Q: What does PBE0 give for GeSi7 (space group P-4m2, no. 115) (-2% isotropic strain within the (001) plane)?
A: The calculated smallest valence-to-conduction band gap at the same k-point is 2.064 eV.

Q: What does PET-OMat-S (machine-learned potential) give for FeZnB8 (space group C2/m)?
A: The mean atomic volume is 8.2 A^3/atom.

Q: What does GGA-PBE give for Zn5S3Se2 (space group R3m, no. 160) (at 3 gigapascals)?
A: The directionally averaged hole effective mass (harmonic mean) is 0.350 m0.

Q: What does DFT-LDA give for ZrMo2Cr (space group P2/m)?
A: The mean atomic volume is 15.2 A^3/atom.

Task: estimate the DFT-LDA result for Ni5Ca (space group P6/mmm, no. 191).
Answer: density of states within about 0.2 eV of the Fermi energy 1.349 states/eV per atom and largest atomic spin magnetic moment 0.000 μ_B

Task: estimate the GGA-PBE result for MnMg3Te4 (space group P-4m2, no. 115) (+2.25% isotropic strain within the (001) plane).
Answer: magnetic moment 0.00 μB per atom

Q: What does r²SCAN give for AgO (space group P42/mmc, no. 131) (-1.6% isotropic strain within the (001) plane)?
A: The lowest zone-center optical phonon frequency (negative if imaginary) is 112.7 1/cm.

Task: estimate the GGA-PBEsol result for ZrHfO4 (space group I41/a, no. 88).
Answer: calculated smallest valence-to-conduction band gap at the same k-point 4.242 eV

Q: What does DFT-LDA give for Cd2VAsO7 (space group C2/m) (C2/m order with 0% unlike pairs)?
A: The mean atomic volume is 13.5 A^3/atom.

Task: estimate the AM05 result for ZnCdSe2 (space group P-4m2, no. 115) (+3% isotropic strain within the (001) plane).
Answer: directionally averaged hole effective mass (harmonic mean) 0.189 m0

Q: What does GGA-PBEsol give for Ge3Si3C2 (space group Pmm2, no. 25)?
A: The length of lattice vector a is 3.418 Å, the b is 3.578 Å, the c-axis lattice parameter is 20.44 Å, the calculated density is 4.334 g/cm³, the average nearest-neighbor distance is 2.098 Å and the shortest bond length from Ge to its first coordination sphere is 2.084 Å.

Q: What does GGA-PBE give for NbSiC2 (space group P3m1, no. 156)?
A: The density of states within about 0.2 eV of the Fermi energy is 0.374 states/eV per atom.

When AgInO2 (R-3m) is measured, the volume is 14.63 Å³/atom (diffraction).
Task: estimate the PBE+D4 result for delafossite AgInO2 (space group R-3m).
Answer: mean atomic volume 15.1 A^3/atom

Task: estimate the r²SCAN result for hexagonal close-packed Pd (remark: without LO-TO splitting).
Answer: highest optical phonon frequency at Γ 214 1/cm

Q: What does HSE06@PBE give for ZnMgSi2As4 (space group I-4, no. 82) (under uniaxial strain of -1.2% in the [110] direction)?
A: The calculated smallest valence-to-conduction band gap at the same k-point is 1.872 eV.

Task: estimate the r²SCAN result for Ta2NbC3 (space group P-3m1, no. 164).
Answer: mean atomic volume 11.2 A^3/atom